compound, space group, case, lab value, method, remark, result
GeSi₁₂C₃, P1, -, -, GFN1-xTB (tight binding), -, electronic density of states near the Fermi level (within about 0.4 eV) 0.162 states/eV per atom
Al₉WNbTi, Cm, -, -, r²SCAN+SOC, -, electronic density of states near the Fermi level (within about 0.4 eV) 0.216 states/eV per atom
AlNi₃, P6₃/mmc, "neutral nickel vacancy defect, supercell of 24 atoms, under nickel-rich conditions", -, LDA, doubtful: it includes the strain energy of another functional's geometry, formation energy E_f 1.88 eV
MoTaCN, P3m1, -, -, LDA, -, electronic density of states near the Fermi level (within about 0.4 eV) 0.331 states/eV per atom
Zn₂SnCdTe₄, I-4, "antimony substituting for cadmium, 1 in every 4 substituted", -, r2SCAN, -, length of lattice vector a 6.726 angstrom; unit cell dimension c 12.10 angstrom; average of the 4 shortest interatomic distances from the doping site 3.017 angstrom; change in cell volume per atom 0.499 %
GaCaI₃, C2/m, -, -, PET-OMAD-S (machine-learned potential), -, enthalpy of formation -1.20 eV per atom
(0 1 0)-oriented Ba₂N₂F surface, C2/c, film thickness 8.2 Å, -, r²SCAN+SOC, doubtful: it includes the strain energy of another functional's geometry, surface formation energy 0.63 J/m²
(1 1 0)-oriented Ir₃Ru surface, P4/mmm, film thickness 9.5 Å, -, PET-OMat-S (machine-learned potential), -, surface formation energy 3.04 J/m²
Al₂MoW₅, P-4m2, -, -, PET-OMat-S (machine-learned potential), -, enthalpy of formation -0.04 eV per atom
Mg3Se2Te, Cc, "Sb substituting for Te, 1 in 8", -, BEEF-vdW, doubtful: it includes the strain energy of another functional's geometry, energy of substitution 2.37 eV
Ba3Sr4, I4/mmm, "(101) surface, 4.7 Å film", -, vdW-DF3-opt1, doubtful, electronic density of states near the Fermi level (within about 0.2 eV) 1.759 states/eV per atom
BaO₆Cl₂, Fdd2, "fluorine substituting for oxygen (site 2 of 3), 1 in every 24 substituted", -, DD-r²SCANH, -, theoretical ε(lowest unoccupied) − ε(highest occupied) 5.569 eV; net spin magnetic moment per cell 1 μ_B; maximum local spin moment 0.255 μ_B
CrLiRbO₄, P31c, -, "a = 5.402, c = 9.175 Å (single crystal, 293 K, single-crystal X-ray diffraction)", r2SCAN, -, length of lattice vector a 5.364 angstrom; unit cell dimension c 9.189 angstrom
Sr2Pt4Zn3Al, P-4m2, "neutral Zn-on-Pt antisite (site 1 of 3), 40-atom cell, from the pure elements", -, AM05, doubtful: it includes the strain energy of another functional's geometry, formation energy E_f 1.14 eV
(11-20)-oriented Sr₃SSe₂ surface, P-3m1, film thickness 8.7 Å, -, HSE06, -, mean distance to the closest neighbouring atom 2.946 angstrom; film thickness t from the outermost nuclear positions 6.687 angstrom; shortest interatomic distance 2.884 angstrom
Al2MoO6, P42/mnm, "(001) surface, 17.1 Å film", -, PBEsol, -, electron affinity χ 4.15 eV